We ran r²SCAN on Ni$_{6}$Sm$_{3}$Sb$_{5}$ in Pmmn and found that its density is 8.77 g/cm³, its energy above competing phases is 8 meV/atom and its states at Fermi level is 0.53 per eV per atom.
Experimentally, CuTaO3 (R-3c) has a band gap of 2.23 eV (powder, diffuse reflectance). When CuTaO3 in R-3c is calculated with HSE06, the calculated least direct gap is 2.14 eV and the calculated band gap with spin-orbit coupling is 2.06 eV.